Simulation summary

When MnBi2Se4 (space group P-1, #2) is calculated with DFT-PBE (remark: not the ground state), the largest on-site spin moment is 4.617 μB. In the lab, MnBi2Se4 (C2/m) shows an ordered moment of 3.45 μB (single crystal, for Mn, 4.2 K, single-crystal neutron diffraction).
We ran DFT (LDA) on Ni20B6Sn3 (space group Fm-3m, #225) (remark: doubtful: the moment doesn't fit the electron count, so bands are partly filled on this k-mesh) and found that its largest on-site spin moment is 0.047 μB.
When BaNiSe2 (space group R-3m, #166) is calculated with DFT-PBEsol, the largest on-site spin moment is 1.112 μB.
We ran DFT-r2SCAN on CsCrF4 (space group P-62m) and found that its largest on-site spin moment is 2.334 μB.
We ran DFT-HSE06 on a sheet of CrSiTe3 and found that its largest on-site spin moment is 3.446 μB.
We ran DFT-PBEsol on EuGaAl2As (space group P3m1, #156) and found that its largest on-site spin moment is 6.666 μB.
We ran DFT-PBE on GdPd2P2 (space group I4/mmm) and found that its largest on-site spin moment is 6.898 μB.
We ran DFT-PBEsol on a neutral scandium monovacancy (V_Sc) (site 3 of 3) in YSc3AlN5 (space group Cm, #8) (cell size N_atoms = 50) and found that its largest on-site spin moment is 0.158 μB.
When a neutral aluminum monovacancy (V_Al) in 2H-AlN (cell size N_atoms = 36) is calculated with DFT-PBEsol, the largest on-site spin moment is 0.414 μB.
We ran DFT-PBE on Gd4Lu3ScO12 (space group P-1) and found that its largest on-site spin moment is 6.782 μB and its ΔE_mix vs. Pnma GdScO3 and Pnma GdLuO3 is 4.731 meV/atom.
We ran r2SCAN+rVV10 on VCrO2Cl2 (space group Pmm2, #25) and found that its largest on-site spin moment is 2.958 μB.
When TiVAl2O6 (space group R-3, #148) is calculated with DFT-PBEsol, the largest on-site spin moment is 2.148 μB.
When Sr2TiMnO6 (space group P4/mmm, #123) is calculated with DFT-PBE, the largest on-site spin moment is 2.659 μB.
When a neutral S-on-Ga antisite in a sheet of GaS (36-atom cell) is calculated with r2SCAN+rVV10, the largest on-site spin moment is 0.365 μB.
When CoAuIn2 (space group Cmmm, #65) is calculated with DFT-PBEsol (remark: doubtful), the largest on-site spin moment is 0.824 μB.
We ran DFT-r2SCAN on a TiVO4(100) slab (space group P-42_1m, #113) (6.8 Å thick film) and found that its largest on-site spin moment is 1.555 μB.
When MnGa2S4 (space group I-4) is calculated with mBJ, the largest on-site spin moment is 4.384 μB.
When neutral interstitial arsenic (As_i) in InGaAs2 (space group P3m1, #156) (cell size N_atoms = 36) is calculated with DFT-HSE06, the largest on-site spin moment is 0.159 μB.
When O3-type NaCrS2 (space group R-3m) is calculated with DFT-r2SCAN, the largest on-site spin moment is 3.070 μB. In the lab, NaCrS2 (R-3m) shows an ordered moment of 2.48 μB (for Cr, powder neutron diffraction).
We ran DFT-r2SCAN on Mn substituting for Cr in Cr2O3 (space group R-3c) (1 in 16) (remark: doubtful: two programs disagree under PBEsol) and found that its largest on-site spin moment is 3.727 μB.
When a sheet of GeCrTe3 (space group R-3, #148) (2-layer stack) is calculated with DFT-HSE06, the largest on-site spin moment is 3.352 μB.
When CsMnCl3 (space group R3m) is calculated with DFT-PBEsol, the largest on-site spin moment is 4.364 μB.
We ran PW91 on a MgNi2O3(10-10) slab (space group P-3m1, #164) (5.1 Å thick film) and found that its largest on-site spin moment is 0.816 μB.
When a sheet of MnPS3 (space group C2/m, #12) (layer count 1) is calculated with DFT (LDA) (remark: not the ground state), the largest on-site spin moment is 4.113 μB.